Calculated properties

1. SnGe₄SiN₈ (space group C2/m, #12), ε_biax = +2.4% in the (010) plane: PBE calculated minimum direct band gap 0.660 eV
2. elpasolite K₂NaYF₆: r2SCAN calculated minimum direct band gap 7.318 eV
3. Al₄SeS₃ (space group P3m1, #156), at the lattice parameters of Ga₄SeS₃: PBE+D3(BJ) calculated minimum direct band gap 2.296 eV
4. MgCd₃Zn₂O₆ (space group Cm, #8): r2SCAN calculated minimum direct band gap 0.734 eV
5. cubic tungstic oxide, +1.2% [111] uniaxial strain: PBE calculated minimum direct band gap 1.582 eV; vs lab value: unstrained WO3 (P21/c): smallest direct gap = 3.5 eV (direct optical gap, photoelectrochemical)
6. Ge₂S₃Se, nanosheet: GLLB-SC calculated minimum direct band gap 0.838 eV
7. YScGaN3 (space group P3m1), on the lattice of YScInN3: LDA calculated minimum direct band gap 1.778 eV
8. SnSi₃O₈ (space group C2/m, #12): HSE06 calculated minimum direct band gap 5.425 eV
9. Na₃LiS₄ (space group P3m1, #156), ε_biax = -1% in the (0001) plane: PBEsol calculated minimum direct band gap 1.085 eV
10. ZnCl2, sheet: HSE06@PBE calculated minimum direct band gap 6.133 eV
11. Si₂GeO₆ (space group C222, #21), under 5 GPa pressure: revPBE+D3(BJ) calculated minimum direct band gap 5.005 eV
12. lanthanum(III) oxide (space group Pbcn, #60): PBE+D3(BJ) calculated minimum direct band gap 3.904 eV; vs lab value: La2O3 (C-form, Ia-3): optical gap = 5.6 eV (film, onset of strong absorption, UV absorption edge)
13. hafnium orthosilicate (space group P-6m2, #187), +2% biaxial strain parallel to (10-10), zero out-of-plane strain: r2SCAN+D3(BJ)-ATM calculated minimum direct band gap 5.247 eV
14. BeZnS₂ (space group R3m, #160), ε_biax = +3% in the (0001) plane: HSE06+D3(BJ) calculated minimum direct band gap 4.462 eV
15. NaYGe₂O₆ (space group P4/mmm, #123), under 8 GPa pressure: HSE06@PBE calculated minimum direct band gap 4.152 eV
16. rutile germanium oxide (space group P4₂/mnm, #136): rSCAN calculated minimum direct band gap 2.221 eV; vs lab value: band gap = 4.68 eV (rutile, 10 K, optical absorption)